AgAl3 [P4/mmm], -2% biaxial strain in the (001) plane / PBE (remark: doubtful) / near-Fermi-level density of states (DOS, window half-width ≈ 0.2 eV): 0.348 states/eV per atom / Fermi velocity averaged over the Fermi surface: 9.797 10⁵ m/s / strain energy per atom: 8.330 meV per atom
Mg₂NiF₆ [P4₂/mnm] / PBE+U / maximum spin magnetic moment on a single atom: 1.850 Bohr magnetons
Hg₃S₂Se [P3m1] / PET-OMat-S (machine-learned potential) / E_f: -0.14 eV per atom
CrPI [P6̄m2] / RPBE / total magnetic moment per atom: 0.88 Bohr magnetons per atom
ZrMoN₂ [P6̄m2] / PBEsol / crystal density: 7.122 g/cm3 / average distance from each atom to its closest neighbor: 2.093 Å / cell length a: 3.625 Å / unit-cell parameter c: 4.409 Å / mean bond length between the Zr site and its 5 nearest neighbours: 2.138 Å
Mn₂Sb (dimanganese antimonide) [P4/nmm], magnetic moments reversed on every other (100) plane / PBE / near-Fermi-level density of states (DOS, window half-width ≈ 0.2 eV): 0.928 states/eV per atom / maximum spin magnetic moment on a single atom: 2.734 Bohr magnetons [experiment: Mn2Sb (P4/nmm): ordered moment 2.13 μB (single crystal, for Mn, single-crystal neutron diffraction extrapolated to 0 K)]
AgNO2 [Imm2], +1.2% uniaxial strain along [100] / r²SCAN+D4 / hole effective mass (harmonic mean over directions): 1.650 mₑ / strain energy per atom: -0.023 meV per atom / σ (uniaxial, tension positive): 0.228 GPa
KMn₄O₈ [C2/m] / r2SCAN / total magnetic moment per atom: 1.00 Bohr magnetons per atom